{"compound": "WSSe", "space_group": "P3̄m1", "system": "+1.5% biaxial strain in the (0001) plane", "method": "GFN1-xTB (tight binding)", "theoretical minimum direct band gap [eV]": 1.839, "experiment": "WSSe (alloy, P63/mmc): optical gap = 1.77 eV (1 layer, micro-photoluminescence peak)"}
{"compound": "MoOS", "space_group": "F4̄3m", "method": "GGA-PBE", "theoretical Eg [eV]": 0.31}
{"compound": "MnVAlSn2", "space_group": "Cmce", "method": "GGA-PBE", "unit-cell parameter a [Å]": 5.587, "b-axis length [Å]": 18.76, "c [Å]": 6.768}
{"compound": "Tl₃Cr₂SbO₆", "space_group": "C2/m", "method": "PBE+U", "E_f [eV atom⁻¹]": -1.59}
{"compound": "gallium aluminum tin oxide (Ga₂Al₂SnO₈)", "space_group": "C2/m", "system": "+2% uniaxial strain along [001]", "method": "mBJ", "direction-averaged hole mass mh (harmonic mean) [m₀]": 3.175}
{"compound": "SnO2", "space_group": "P42/nmc", "system": "on the lattice of ZrO2", "method": "GGA-PBE", "remark": "doubtful", "mean high-frequency relative permittivity": 5.952, "directionally averaged long-wavelength refractive index": 2.440, "experiment": "unstrained SnO2 (rutile, P42/mnm): electronic permittivity = 3.92 (low temperature); unstrained SnO2 (tetragonal, P42/mnm): refractive index = 1.997 (293 K)"}
{"compound": "PbSi₃C₂Ge₂", "space_group": "Cmm2", "system": "-2% uniaxial strain along [001]", "method": "r²SCAN", "atomic volume [Å3/atom]": 16.7}
{"compound": "Ag2Mg2CO", "space_group": "R3m", "system": "+1.6% biaxial strain in the (0001) plane", "method": "GGA-PBEsol", "unit-cell parameter a [Å]": 3.263, "c [Å]": 29.51, "crystal density [g cm⁻³]": 5.352, "mean NN distance [Å]": 2.223, "d_min(Mg–first shell) [Å]": 1.920, "distance from Mg to its farthest first-shell neighbor [Å]": 2.261}
{"compound": "BiSbSeTe₂", "system": "freestanding sheet", "method": "GGA-PBE", "remark": "doubtful", "VBM depth below vacuum [eV]": 5.22}
{"compound": "tantalum vanadium oxide (Ta₃VO₁₀)", "space_group": "Pm", "method": "GGA-PBEsol", "theoretical minimum direct band gap [eV]": 1.558}
{"compound": "Zn₂SeTe", "space_group": "R3m", "system": "+2.4% biaxial strain in the (0001) plane, other dimensions held", "method": "AM05", "theoretical minimum direct band gap [eV]": 0.630, "experiment": "unstrained ZnSe0.5Te0.5 (alloy, F-43m): band gap = 2.12 eV"}
{"compound": "intermetallic Fe₆MnPt", "space_group": "P4/mmm", "method": "GGA-PBEsol", "crystal density [g cm⁻³]": 10.44, "mean NN distance [Å]": 2.449, "unit-cell parameter a [Å]": 4.032, "c [Å]": 5.727, "average Mn-site bond length (8 nearest neighbors) [Å]": 2.424}